DFT results

formula & space group & case & theory & result & lab value \\
\hline
ZnSiN2 & R-3m, no. 166 & - & PET-OMat-S (machine-learned potential) & elastic constant C44 24.08 GPa; Poisson's ratio (Hill average) 0.342; longitudinal speed of sound in a polycrystal 7.525 km/s; transverse speed of sound in a polycrystal 3.688 km/s; elastic Debye temperature 597.5 K & - \\
Hf4Ta2CN5 & P-3m1, no. 164 & - & PET-OMAD-S (machine-learned potential) & elastic constant C44 127.1 GPa; Poisson's ratio (Hill average) 0.263; longitudinal speed of sound in a polycrystal 5.640 km/s; transverse speed of sound in a polycrystal 3.197 km/s; elastic Debye temperature 473.5 K & - \\
MgBeZn2S4 & R3m, no. 160 & - & PET-MAD-S 1.6 (machine-learned potential) & elastic constant C44 27.04 GPa & - \\
Sb2S3 & R-3m, no. 166 & - & SevenNet-0+D3(BJ) (machine-learned potential) & elastic constant C44 17.38 GPa; Poisson's ratio (Hill average) 0.360 & - \\
Co7PtPd6 & P4/mmm & - & MACE-MPA-0 (machine-learned potential) & elastic constant C44 121.6 GPa; Poisson's ratio (Hill average) 0.288; longitudinal speed of sound in a polycrystal 5.275 km/s; transverse speed of sound in a polycrystal 2.879 km/s; elastic Debye temperature 402.2 K & - \\
Zn2TiSiO6 & P4/mmm, no. 123 & - & rigid-ion Morse (force field) & elastic constant C44 132.9 GPa & - \\
rutile GeO2 & P42/mnm, no. 136 & - & rigid-ion Morse (force field) & elastic constant C44 168.9 GPa; Poisson's ratio (Hill average) 0.256; longitudinal speed of sound in a polycrystal 9.015 km/s; transverse speed of sound in a polycrystal 5.164 km/s; elastic Debye temperature 809.3 K & C44 161.5 GPa (rutile structure, 298 K), Poisson's ratio 0.256 (rutile, 293 K, Hill average of single-crystal elastic constants, ultrasonic pulse), longitudinal speed of sound 8.56 km/s (rutile, 298 K), transverse speed of sound 4.902 km/s (rutile, 293 K, Hill average of single-crystal elastic constants, ultrasonic pulse), Debye temperature 870 K (tetragonal) \\
ScPtSb & F-43m & on the lattice of ScNiSb & rev-vdW-DF2 & elastic constant C44 79.63 GPa; Poisson's ratio (Hill average) 0.352; longitudinal speed of sound in a polycrystal 5.355 km/s; transverse speed of sound in a polycrystal 2.562 km/s; elastic Debye temperature 323.0 K & - \\
ZrWC & P3m1, no. 156 & - & PET-OMAD-S (machine-learned potential) & elastic constant C44 59.27 GPa; Poisson's ratio (Hill average) 0.339; longitudinal speed of sound in a polycrystal 5.268 km/s; transverse speed of sound in a polycrystal 2.598 km/s; elastic Debye temperature 359.8 K & - \\
In2GaP3 & P3m1, no. 156 & - & GFN1-xTB (tight binding) & elastic constant C44 26.44 GPa & - \\
TiTaCSi & R3m & - & SevenNet-0 (machine-learned potential) & elastic constant C44 83.47 GPa; Poisson's ratio (Hill average) 0.330; longitudinal speed of sound in a polycrystal 5.788 km/s; transverse speed of sound in a polycrystal 2.916 km/s; elastic Debye temperature 409.6 K & - \\
PbCdI4 & P3m1 & - & PET-OMat-S+D3(BJ) (machine-learned potential) & elastic constant C44 5.76 GPa; Poisson's ratio (Hill average) 0.292 & - \\
Rb4HCl3 & P4/mmm, no. 123 & - & PET-MAD-S 1.6 (machine-learned potential) & elastic constant C44 6.03 GPa; Poisson's ratio (Hill average) 0.249; longitudinal speed of sound in a polycrystal 3.204 km/s; transverse speed of sound in a polycrystal 1.853 km/s; elastic Debye temperature 187.7 K & - \\
omega-phase Ti & - & - & PET-MAD-S 1.6 (machine-learned potential) & elastic constant C44 50.24 GPa; Poisson's ratio (Hill average) 0.271; longitudinal speed of sound in a polycrystal 6.193 km/s; transverse speed of sound in a polycrystal 3.472 km/s; elastic Debye temperature 446.3 K & C44 70.5 GPa (300 K, measured polycrystal stiffness); Ti (P63/mmc): Poisson's ratio 0.32 (commercially pure), longitudinal speed of sound 6130 m/s (293 K), transverse speed of sound 3.12 km/s, Debye temperature 430 K (approximate) \\
Sn3Ge3N8 & R3, no. 146 & - & PET-OMAD-S (machine-learned potential) & elastic constant C44 50.24 GPa; Poisson's ratio (Hill average) 0.322; Vickers hardness (empirical estimate) 7.846 GPa; longitudinal speed of sound in a polycrystal 5.640 km/s; transverse speed of sound in a polycrystal 2.889 km/s; elastic Debye temperature 409.0 K & - \\
Li3Ga & Fm-3m, no. 225 & - & DFT-LDA & elastic constant C44 36.23 GPa; Poisson's ratio (Hill average) 0.239; longitudinal speed of sound in a polycrystal 4.777 km/s; transverse speed of sound in a polycrystal 2.797 km/s; elastic Debye temperature 377.9 K & - \\